| compound | space group | case | observed | functional | remark | result |
|---|---|---|---|---|---|---|
| In2MnZnF6 | Fm-3m | - | - | HISS | - | computed widest DOS gap near the Fermi level E_F 4.085 eV; computed electronic gap between occupied and empty levels 4.085 eV; maximum site-projected spin moment 4.498 Bohr magnetons |
| wadsleyite (Mg2SiO4) | Imma | Na substituting for Mg (site 1 of 3), 1 in 8 | undoped Mg2SiO4 (forsterite, Pnma): band gap 8.7 eV (300 K, normal-incidence specular reflectance) | r²SCAN+D3(BJ) | - | computed widest DOS gap near the Fermi level E_F 5.749 eV; computed electronic gap between occupied and empty levels 0.000 eV |
| Ga4Al2P5As | P3m1 | neutral Ga vacancy (site 2 of 4), 36-atom cell | - | DD-RSH-CAM | doubtful: the moment doesn't fit the electron count, so bands are partly filled on this k-mesh | computed widest DOS gap near the Fermi level E_F 0.857 eV; computed electronic gap between occupied and empty levels 0.000 eV; total spin moment m_s of the cell 1.5 Bohr magnetons; maximum site-projected spin moment 0.301 Bohr magnetons |
| wurtzite-derived Zn2PN3 | - | - | optical gap 3.7 eV (at an unstated temperature, by diffuse reflectance spectroscopy, on a powder) | r²SCANh | - | computed widest DOS gap near the Fermi level E_F 3.989 eV; computed electronic gap between occupied and empty levels 3.989 eV |
| ScSbO4 | C2/c | - | - | HSE | - | computed widest DOS gap near the Fermi level E_F 4.510 eV; computed electronic gap between occupied and empty levels 4.510 eV |
| In2Ga3Al3P8 | Pm | titanium on the aluminum site (Ti(Al)) (site 2 of 3), 1/6 substitution | - | DD-r²SCANH | doubtful | computed widest DOS gap near the Fermi level E_F 1.308 eV |
| HfSn4Se10 | P-3m1 | sulfur on the selenium site (S(Se)) (site 2 of 5), S doping level: 10% | - | DD-r²SCANH | - | computed widest DOS gap near the Fermi level E_F 1.541 eV; computed electronic gap between occupied and empty levels 1.541 eV |
| BeLa3CrS7 | P6_3 | neutral missing sulfur atom (v(S)) (site 1 of 3), periodic cell with 24 atoms | - | HSE | not the ground state; doubtful | computed widest DOS gap near the Fermi level E_F 1.575 eV |
| Sn2OF5 | C2/m | P substituting for O, 1 in 4 | - | HSE | - | computed widest DOS gap near the Fermi level E_F 2.341 eV; computed electronic gap between occupied and empty levels 2.341 eV; total spin moment m_s of the cell 1 Bohr magnetons; maximum site-projected spin moment 0.551 Bohr magnetons |
| Ga7P4As3 | Cm | neutral arsenic-on-phosphorus antisite defect (As(P)) (site 2 of 4), periodic cell with 42 atoms | - | r²SCAN+D3(BJ) | - | computed widest DOS gap near the Fermi level E_F 1.536 eV; computed electronic gap between occupied and empty levels 1.536 eV |
| MgS | Pmmn | bismuth on the magnesium site (Bi(Mg)) (site 2 of 2), 1/24 substitution | - | r²SCAN | doubtful | computed widest DOS gap near the Fermi level E_F 1.172 eV |
| BaCeN2 | P63/mmc | neutral N vacancy, 32-atom cell | - | HSE | doubtful: the moment doesn't fit the electron count, so bands are partly filled on this k-mesh | computed widest DOS gap near the Fermi level E_F 0.634 eV; computed electronic gap between occupied and empty levels 0.000 eV; total spin moment m_s of the cell 0.500 Bohr magnetons; maximum site-projected spin moment 0.061 Bohr magnetons |